Computed values

formula	space group	case	method	remark	E_vac − E_VBM [eV]	experiment
BP	P6₃/mmc	nanosheet, 1 layer thick	DFT-LDA	-	5.46	-
BaTe₃(1 0 0) slab	P4̄2₁m	slab thickness = 11.9 Å	GGA-PBE	-	4.16	-
3R-MoSSe	R3m	sheet, 3 layers	PBE+D3(BJ)	doubtful	3.94	-
CdCl₂	R3̄m	nanosheet, 2-layer-thick film	r²SCAN+D3(BJ)	-	8.38	-
K₃Sb(0001) slab	P6₃/mmc	slab thickness = 5.3 Å	HSE06@PBE	-	2.63	K3Sb (phase not stated): ionisation energy 2.6 eV (film, effective photoemission threshold of photocathode)
antifluorite Li₂O(1 1 1) slab	-	slab thickness = 13.2 Å	GGA-PBEsol	-	3.97	-
In2NP	P3m1	(11-20) surface, 9.7 Å film	HSE03	-	5.28	-
half-Heusler NbFeSb(1 1 0) slab	-	slab thickness = 4.2 Å	r²SCAN+rVV10	doubtful	4.21	-
Zn2STe	R3m	(11-20) surface, 4.0 Å film	GGA-PBEsol	-	5.73	-
WMo2S6	Cm	sheet, 1 layer	HSE06@PBE	-	6.01	-
rhombohedral Sb₂Se₃	R3̄m	nanosheet, 2-layer-thick film	PBE+D3	-	5.22	Sb2Se3 (orthorhombic, Pbnm setting, Pnma): ionisation energy 5.13 eV ((100) face, XPS valence band edge and secondary electron cut-off)
ZrSn₃S₈	C2/m	nanosheet, 2-layer-thick film	DFT-LDA	-	6.75	-
Sb₆Se₂Te₇	C2/m	nanosheet, 2-layer-thick film	DFT-LDA	-	5.16	-
Bi2Br3I3	Cm	sheet, 1 layer	DFT-LDA	doubtful	6.83	-
Bi₃SbAs₂Se₃Te₆	-	nanosheet	r²SCAN	doubtful	5.65	-
As₂Se₂S	-	nanosheet	GGA-PBE	-	5.60	-
SnO	Pmn2₁	nanosheet, 4-layer-thick film	DFT-LDA	-	5.19	SnO (P4/nmm): ionisation energy 4.65 eV (film, p-type, measured in air, photoelectron spectroscopy in air)
K2Ge2CS	P3m1	(11-20) surface, 3.5 Å film	PBE+D3(BJ)	-	2.62	-
wurtzite InAs(112̄0) slab	-	slab thickness = 4.3 Å	PBEsol+D3(BJ)	-	5.35	InAs (F-43m): ionisation energy 5.31 eV (photothreshold)
GaS	R3̄m	nanosheet, 2-layer-thick film	PBE+D3(BJ)	-	5.90	GaS (P63/mmc): ionisation energy 6.5 eV
GaAlN₂(112̄0) slab	P3m1	slab thickness = 9.5 Å	DFT-LDA	-	6.12	-
Ga₃AlN₃P(0 1 0) slab	Cm	slab thickness = 8.3 Å	GGA-PBEsol	-	5.11	-
In2TeSe	P63mc	sheet, 2 layers	PBEsol+D3	doubtful	4.96	-
CaCdGeP₂(112̄0) slab	P6₃mc	slab thickness = 5.9 Å	GGA-PBEsol	-	4.68	-
rhombohedral WS₂	-	nanosheet, 1 layer thick	HSE06@PBE	-	5.87	WS2 (R3m): ionisation energy 5.74 eV (film, 1 layer)
HfSiC₂(112̄0) slab	P3m1	slab thickness = 8.3 Å	GGA-PBE	-	3.87	-
LiF(0 0 1) slab	-	slab thickness = 17.6 Å	HSE06+D3(BJ)	-	9.33	LiF (Fm-3m): ionisation energy 12.3 eV (approximate; called work function, vacuum level to valence band top)
In₄TeS₃	-	nanosheet	HSE	doubtful	6.06	-
InGaSe₂	P3̄m1	nanosheet, 3-layer-thick film	HSE06@PBE	doubtful	5.88	-
AgPb₄O₄Cl	P4/n	nanosheet, 2-layer-thick film	DFT-LDA	-	5.64	-
Ga₂AlPAs₂(112̄0) slab	P3m1	slab thickness = 4.0 Å	HSE06@PBE	-	5.91	-
Ge₃Si(101̄0) slab	P6₃mc	film thickness: 7.0 Å, termination: H	GGA-PBE	-	4.60	-